DFT results

Hf3FeIr2 (P4/mmm) (cell parameters taken from Hf3FeCo2) was studied in DFT-PBEsol (remark: doubtful), where its magnetic moment per atom equals 0.13 μB/atom. Within DFT (LDA), orthorhombic Cu2MnGeSe4 is found to have a magnetic moment per atom of 0.62 μB/atom. FeSbO4 (I41md) (+2.4% biaxial strain in the (001) plane) was studied in DFT-HSE06, where its magnetic moment per atom equals 0.00 μB/atom. Within DFT-HSE06, MnS6F2 (C2/m) (ε_biax = -1.2% in the (010) plane) is found to have a magnetic moment per atom of 0.56 μB/atom. CeRhNiSnSb (P4/nmm) was studied in DFT-r2SCAN (remark: doubtful: the cell isn't fully relaxed), where its magnetic moment per atom equals 0.25 μB/atom. Within DFT-r2SCAN, MnFe8Ni3 (Pmmm) is found to have a magnetic moment per atom of 2.36 μB/atom. Within DFT-r2SCAN, Li2CrF4 (C2/m) is found to have a magnetic moment per atom of 0.00 μB/atom. C12H20CoN2O12 (C2/m) (at p = 1 GPa) was studied in HLE16, where its magnetic moment per atom equals 0.06 μB/atom. Fe2AlB2 (Cmmm) (+3.6% shear strain between [100] and [001]) was studied in TASK, where its magnetic moment per atom equals 0.62 μB/atom. In the lab, unstrained Fe2AlB2 (orthorhombic Fe2AlB2 type, Cmmm) shows a saturation moment per atom of 0.5 μB (powder, SQUID magnetometry). TaVTi2Se8 (P-1) was studied in optB88-vdW, where its magnetic moment per atom equals 0.14 μB/atom. MnCoIn (I4mm) was studied in rMS-RPBEl, where its magnetic moment per atom equals 1.71 μB/atom. Co2TlO3 (P-1) was studied in DFT-r2SCAN, where its magnetic moment per atom equals 0.78 μB/atom. Within DFT-PBEsol, RhCoNi2Al4 (Amm2) is found to have a magnetic moment per atom of 0.04 μB/atom. CsCl-type iron monoaluminide was studied in MS0 (remark: doubtful: the cells may be in different spin or electronic states, so their differences needn't come from the stated change), where its magnetic moment per atom equals 0.29 μB/atom. KSmS2 (R-3m) was studied in DFT-HSE06, where its magnetic moment per atom equals 1.25 μB/atom. Pu (Fm-3m) was studied in DFT-r2SCAN (remark: not the ground state), where its magnetic moment per atom equals 6.14 μB/atom.